[r²SCAN] MnP-type PtGe: enthalpy of formation = -0.47 eV/atom; vs observed: formation enthalpy -91 kJ/mol (by direct synthesis calorimetry)
[r²SCAN+rVV10] CsSmCdTe3 (Cmcm): enthalpy of formation = -1.32 eV/atom
[r²SCAN] Ba5Y2Al2ZrO13 (P63/mmc): enthalpy of formation = -3.39 eV/atom
[r²SCAN] Ag2SO3 (P21/c): enthalpy of formation = -0.79 eV/atom; vs observed: formation enthalpy -490.8 kJ/mol, or -0.8478 eV/atom (compiled table of standard values)
[r²SCAN] monoclinic AlNbO4: enthalpy of formation = -3.04 eV/atom
[r²SCAN+U] CrSnF4 (C2/c): enthalpy of formation = -2.55 eV/atom
[r²SCAN] parakeldyshite (Na2ZrSi2O7) (P-1): enthalpy of formation = -3.00 eV/atom; vs observed: formation enthalpy -865.93 kcal/mol, or -3.1292 eV/atom (298 K)
[r²SCAN] ZnSiO3 (Pbca): enthalpy of formation = -2.46 eV/atom; vs observed: formation enthalpy -1232 kJ/mol (orthorhombic)